crystal	space group	system	method	remark	result	measured
TiMoSi	Pnma	(001) surface, 4.0 Å film	DFT-HSE06	-	DOS within ~0.2 eV of E_F 0.647 states/eV per atom	-
Zr2WTiTe8	No. 12	2D slab, 2 layers	DFT (LDA)	-	work function 5.04 eV	-
In2GaPSb2	No. 119	neutral Ga-on-Sb antisite (Ga_Sb), 30-atom cell, from the pure elements	DFT-HSE06	doubtful: it includes the strain energy of another functional's geometry	formation energy 1.57 eV	-
VRh3Ga2	No. 123	Zn dopant on a Ga site (Zn_Ga), 1 in 8	DFT-HSE06	-	energy of substitution 0.44 eV	-
YCu2Ga2	No. 129	(100) slab, 8.1 Å film	DFT-PBEsol	doubtful	DOS within ~0.2 eV of E_F 0.491 states/eV per atom	-
TaWMo2	No. 123	-	DFT-r2SCAN	-	V/N 16.2 Å3/atom	-
Ta3MoC2	P3m1	neutral C vacancy (next to 3 Mo and 3 Ta), 24-atom cell	DFT-PBEsol	-	DOS within ~0.4 eV of E_F 0.510 states/eV per atom	-
ScPd4Au3	No. 139	(100) slab, 4.1 Å film	HISS	-	calculated E_g 0.00 eV	-
WTi2IrO8	No. 35	-	PBEsol+DMFT	-	largest persistent d-electron local moment in the paramagnet 0.051 μB; max. instantaneous d moment 1.187 μB	-
Zr2Sn	No. 129	Bi dopant on a Sn site (Bi_Sn), 1 in 8	DFT-PBEsol	-	DOS within ~0.4 eV of E_F 0.768 states/eV per atom	-
Sn5Ge3Si4	No. 6	P dopant on a Si site (P_Si) (next to 2 Ge and 2 Si), 1 in 8	DFT (LDA)	-	DOS within ~0.4 eV of E_F 0.158 states/eV per atom	-
ZrTi2Fe3	No. 123	Cu dopant on a Fe site (Cu_Fe) (next to 6 Fe, 4 Ti and 4 Zr), 1 in 12	DFT-HSE06	-	DOS within ~0.4 eV of E_F 0.253 states/eV per atom	-
MoNi3	No. 194	(10-10) slab, 4.3 Å film	BEEF-vdW	doubtful: it includes the strain energy of another functional's geometry	surface energy per unit area 2.26 J/m^2	-
GaBAs2	No. 156	-	DFT-HSE06	-	calculated minimum vertical band gap 0.869 eV	-
zeta′-Au5Sn	-	-	DFT-PBEsol	-	V/N 17.9 Å3/atom	volume = 17.88 Å³/atom (diffraction)
Pt6NiZn2	No. 69	(010) slab, 11.2 Å film	DFT-r2SCAN	-	magnetic moment per atom 0.21 μB per atom	-